GeLa₂Rh₃ [P6₃/mmc, hexagonal] was studied in HSE, where its calculated band gap equals 0.00 eV.
the TiW₂ (1 0 0) surface [I4/mmm, tetragonal] (11.0 Å film) was studied in HSE, where its calculated band gap equals 0.00 eV.
Within r²SCAN, the Cd₃HgO₄ (1 1 0) surface [Pmn2₁, orthorhombic] (9.6 Å film) is found to have a calculated band gap of 0.74 eV.
Within GGA-PBEsol, the Ni₂W (1 1 0) surface [Immm, orthorhombic] (4.2 Å film) is found to have a calculated band gap of 0.00 eV.
Bi₂STe₂ [C2/m, monoclinic] was studied in HSE06+D3, where its calculated band gap equals 0.75 eV. Experiment gives Bi2STe2 (R-3m) a band gap of 0.22 eV (polycrystal, from the Seebeck coefficient against temperature).
the Cs₃O₂S₂V (1 0 0) surface [Imm2, orthorhombic] (6.5 Å film) was studied in HSE, where its calculated band gap equals 3.56 eV.
TiAl2 [Pmmn] was studied in TM, where its calculated band gap equals 0.00 eV.
the MoTa₅ (1 1 0) surface [P4/mmm, tetragonal] (6.9 Å film) was studied in HISS, where its calculated band gap equals 0.00 eV.
the Cd₄MgS₃Te₂ (1 0 0) surface [I-4m2, tetragonal] (4.3 Å film) was studied in r²SCAN, where its calculated band gap equals 1.97 eV.
Within GGA-PBEsol, a (110) thin film of MgZn₂Zr (about 9 Å thick) is found to have a calculated band gap of 0.00 eV.
the MnPd₁₀ (0 0 1) surface [C2/m, monoclinic] (11.8 Å film) was studied in r²SCAN, where its calculated band gap equals 0.00 eV.
CaNi₃Sb₂ [C2/m, monoclinic] was studied in r²SCAN, where its calculated band gap equals 0.00 eV.
CsLaS₂ [R-3m, rhombohedral] was studied in N12-SX, where its calculated band gap equals 3.43 eV.
Within HISS, Br₂LiRb [P4/nmm, tetragonal] is found to have a calculated band gap of 5.47 eV.
the F₆MnNi (11-20) surface [R-3, rhombohedral] (9.9 Å film) was studied in HISS, where its calculated band gap equals 0.79 eV.
Within DFT-LDA, MoWMnAl [F-43m] is found to have a calculated band gap of 0.00 eV.